Within BLYP, tetragonal WMoO6 (space group P4mm) (+0.8% uniaxial strain along [100]) is found to have a V/N of 14.9 Å3/atom.
As measured, TaAl3 (I4/mmm) has a volume of 15.75 Å³/atom (293 K, diffraction). L12 TaAl3 was studied in PBE, where its V/N equals 16.0 Å3/atom.
trigonal TaWMoP3 (space group P3m1) was studied in PBEsol, where its V/N equals 14.6 Å3/atom.
Within PBE, cubic MgHo4Co (space group F-43m) is found to have a V/N of 25.5 Å3/atom.
Within optB88-vdW, WMo2ReS8 (space group P-6m2) is found to have a V/N of 18.4 Å3/atom.
Measurements on CaAl2 (Fd-3m) find a volume of 21.49 Å³/atom (diffraction). C15 CaAl2 was studied in LDA, where its V/N equals 20.1 Å3/atom.
Within PBE, monoclinic GeSi3 (space group P21/m) (at 4.5 GPa) is found to have a V/N of 20.1 Å3/atom.
Experiment gives RbI (Fm-3m) at ambient pressure a volume of 49.47 Å³/atom (diffraction). rock-salt RbI (space group Fm-3m) (at 0.5 GPa) was studied in RPBE, where its V/N equals 54.6 Å3/atom.
Within MACE-MPA-0 (machine-learned potential), tetragonal Sr2ZrRuO6 (space group I4/m) (+1% uniaxial strain along [100]) is found to have a V/N of 13.5 Å3/atom.
Experiment gives unstrained C (Fd-3m) a volume of 5.67 Å³/atom (323 K, diffraction). C (space group Fd-3m) (-0.5% uniaxial strain along [110]) was studied in r2SCAN+D3(BJ), where its V/N equals 5.6 Å3/atom.
Within PBE, rhombohedral MnSnSe3 (space group R3) (+2% uniaxial strain along [0001]) is found to have a V/N of 25.1 Å3/atom.
Ti3B2Si (space group P63/mmc) was studied in CHGNet 0.3.0 (machine-learned potential), where its V/N equals 13.1 Å3/atom.